Computed values

* Au3Sn4 in C2/m: DFT-PBEsol bulk elastic modulus 84 GPa
* MgAuP in P3m1, No. 156: DFT-PBEsol bulk elastic modulus 78 GPa
* InAl$_5$Sb$_5$As in Pm, No. 6: PET-MAD-S 1.6 (machine-learned potential) bulk elastic modulus 52 GPa
* Ca$_2$Pd$_9$Sb$_4$ in P$\bar{3}$m1, No. 164: DFT-PBEsol bulk elastic modulus 106 GPa
* tricalcium aluminate in I4/mmm, No. 139: DFT-PBEsol bulk elastic modulus 144 GPa
* La6Ag5Al in Cmmm: DFT-PBEsol bulk elastic modulus 56 GPa
* Cr$_3$WB$_4$ in Pc, No. 7: SevenNet-0 (machine-learned potential) bulk elastic modulus 302 GPa
* FePt2Ni in I-4m2: PET-OMat-S (machine-learned potential) bulk elastic modulus 204 GPa
* Au2SiTe4 in I-42m: DFT-PBEsol bulk elastic modulus 37 GPa
* HfTi4C5 in C2/m: PET-OMat-S (machine-learned potential) bulk elastic modulus 239 GPa
* Rb4Li4SeSTe2 in I4mm, tetragonal: DFT (LDA) bulk elastic modulus 26 GPa
* LaIrCoO$_6$ in P312, No. 149: CHGNet 0.3.0 (machine-learned potential) bulk elastic modulus 83 GPa
* TaIrO$_4$ in C2/m, No. 12: DFT-PBEsol bulk elastic modulus 204 GPa
* TaCrGe in P$\bar{6}$2m, No. 189: MACE-MPA-0 (machine-learned potential) bulk elastic modulus 211 GPa
* Sc$_2$InAlN$_4$ in P4/mmm, No. 123: DFT-PBEsol bulk elastic modulus 201 GPa
* Ca2Mg2Ag5Au3In4 in Cm: PET-OMat-S (machine-learned potential) bulk elastic modulus 53 GPa
* Zr$_3$Mn$_3$Ge$_2$Si in P$\bar{6}$2m, No. 189: MACE-MPA-0 (machine-learned potential) bulk elastic modulus 122 GPa
* Pt2CuIn4 in R-3m: DFT-PBEsol bulk elastic modulus 97 GPa
* BaSr3Si8 in P-3m1: PET-MAD-S 1.6 (machine-learned potential) bulk elastic modulus 53 GPa
* Zn3V2O8 in R-3m: DFT-r2SCAN bulk elastic modulus 138 GPa [measured: Zn3V2O8 (orthorhombic ambient phase, Cmce): bulk modulus 120 GPa (300 K, high-pressure synchrotron powder XRD)]
* Cs2Ag2CrTe4 in C2/m: SevenNet-0 (machine-learned potential) bulk elastic modulus 21 GPa
* Y$_3$Au$_2$Ag$_3$ in P$\bar{6}$2m, No. 189: DFT-PBEsol bulk elastic modulus 86 GPa
* Zn$_3$CdHgSeTe$_4$ in Pm, No. 6: Stillinger-Weber (force field) bulk elastic modulus 53 GPa
* HfIrRhSn in I$\bar{4}$m2, No. 119: MACE-MPA-0 (machine-learned potential) bulk elastic modulus 198 GPa